Ba2CuZn2Sb3 [No. 194]
functional: HSE06
formation energy: -0.72 eV/atom

Li3Fe4P4 [P4mm]
functional: r²SCAN
formation energy: -0.50 eV/atom

MgSnO2(OH)2 [P21/c]
functional: r²SCAN+rVV10
volume: 8.8 Å³/atom

MoSi3N4F4 [P-3]
functional: r²SCAN+rVV10
formation energy: -2.09 eV/atom

Cs2FeCl5 [No. 123], transition: Néel
functional: r²SCAN+U+rVV10 fit to orders
Curie-Weiss temperature by the fit to orders: -380 K
magnon bandwidth by the fit to orders: 39 meV
magnon speed by the fit to orders: 28.8 km/s

tetragonal LiYO2 [I41/amd]
functional: r²SCAN
volume: 12.8 Å³/atom
experiment: LiYO2 (P21/c): volume 12.87 Å³/atom (diffraction)

BeB4O4N2 [C222]
functional: r²SCAN
magnetic moment: 0.00 μB/atom

W5Ge3 [No. 140]
functional: r²SCAN
density: 15.62 g/cm³
energy above competing phases: 225 meV/atom
cohesive energy: 6.21 eV/atom
states at Fermi level: 0.50 per eV per atom

CuFeCl4 [No. 112]
functional: r²SCAN+U+rVV10 fit to orders
Curie-Weiss temperature by the fit to orders: -2 K

TaOsSb [F-43m]
functional: HSE06
computed band gap: 1.23 eV

VW2P [No. 121]
functional: r²SCAN
computed band gap: 0.00 eV

PbFCl-type gadolinium oxybromide [No. 129]
functional: PBE
largest atomic moment: 6.78 μB
magnetisation: 0.00 T
lead of parallel spins over the best other order: -7 meV per magnetic atom

La10Bi5I2 [Cm]
functional: r²SCAN
magnetic moment: 0.00 μB/atom

Li2YScO4 [No. 11]
functional: r²SCAN
magnetic moment: 0.00 μB/atom

KCaCl3 (potassium calcium chloride) [No. 161]
functional: HSE06
computed band gap: 6.78 eV

Cs2BaSn6 [No. 164]
functional: r²SCAN
magnetic moment: 0.00 μB/atom